Simulation summary

## Ag3PS4 (Pmn21), (100) surface, 7.5 Å film
PBE0@PBE results
calculated smallest direct gap: 3.982 eV
experiment: bulk Ag3PS4 (Pmn21): band gap 2.43 eV (powder, diffuse reflectance)

## monoclinic Sc<sub>2</sub>Sb<sub>2</sub>SeTe<sub>5</sub> (Cm, no. 8), atomically thin sheet, number of layers: 2
DFT (PBEsol) results
remark: doubtful: the k-points may have missed a band edge, or a crossing of bands
ionization potential: 4.97 eV

## demicheleite-(Cl) (bismuth sulfide chloride) (Pnma, no. 62), V<sub>Bi</sub><sup>0</sup> center, supercell of 24 atoms
r2SCAN+D3(BJ) results
mean outward shift of the defect site's first shell of neighbours: -0.513 Å
largest shift of a host atom: 2.299 Å

## Ni2GeSi (P21), (001) surface, 9.4 Å film
PET-OMat-S (machine-learned potential) results
surface energy: 0.74 J/m2